formula, symmetry, method, atomic volume [Å3/atom], observed
Ca₄Ag, I4̄2d, DFT-r2SCAN, 37.6, -
Nb₅Sb, Cmmm, DFT-r2SCAN, 18.5, -
Pd₇Ag, Fm3̄m, DFT-r2SCAN, 15.2, -
α-Pt₁₂Si₅, -, DFT-r2SCAN, 14.8, -
Ag6CrF12, R-3, DFT-r2SCAN, 14.3, -
C₅H₃N₂S₂, P2₁, r2SCAN+rVV10, 11.6, "volume = 12.43 Å³/atom (296 K, diffraction)"
Nb₂AuAl, I4/mmm, DFT-r2SCAN, 16.8, -
Ta₃WSe₂S₆, Imm2, r2SCAN+rVV10, 19.8, -
CaMg₃Ag₂, P6₃/mmc, DFT-r2SCAN, 22.3, -
YIr2Ga3, Cmcm, DFT-r2SCAN, 17.3, -
Cs₅RbCl₆, C2/m, r2SCAN+rVV10, 40.4, -
C16H10BrNO2, P-1, r2SCAN+rVV10, 10.7, -
LiCr2TiO6, P1, r2SCAN+U, 9.6, -
YAuZn, P63/mmc, DFT-r2SCAN, 20.6, -
CaAl, Pbcm, DFT-r2SCAN, 25.9, -
Sr₂CuNpO₆, C2/m, r2SCAN+U, 13.8, -
C8H5F, P21, r2SCAN+rVV10, 10.4, "volume = 10.87 Å³/atom (90 K, diffraction)"
C₁₂H₂₂O₂, P2₁, r2SCAN+rVV10, 7.8, -
Ti₆VSb, Amm2, DFT-r2SCAN, 17.5, -
SbF3, C2/m, r2SCAN+rVV10, 15.5, SbF3 (Ama2): volume = 16.76 Å³/atom (diffraction)
W2GaSi3, P4mm, DFT-r2SCAN, 13.9, -
YMgZn₂, P6₃/mmc, DFT-r2SCAN, 20.1, -
Rh₅PdAl₄, P4/mmm, DFT-r2SCAN, 13.5, -
CoNiPd₃, P2₁/m, DFT-r2SCAN, 13.4, -
Zr₅Si₃, I4/mcm, DFT-r2SCAN, 19.1, Zr5Si3 (P63/mcm): volume = 18.71 Å³/atom (diffraction)
C₈H₁₁BF₄N₆O₂, P1̄, r2SCAN+rVV10, 8.9, -
La₂Mg₄FePt, Amm2, DFT-r2SCAN, 23.6, -
V₃SeCl₇, Cm, r2SCAN+U+rVV10, 22.7, -
BaRuAsF, P4/nmm, DFT-r2SCAN, 20.6, -
V₂Ni₉Si, P4/mmm, DFT-r2SCAN, 10.8, -
C₅H₁₆N₂O₁₁S₂U, P1̄, r2SCAN+rVV10, 8.7, "volume = 8.99 Å³/atom (150 K, diffraction)"
Ti₂NbSi, Cmcm, DFT-r2SCAN, 16.3, -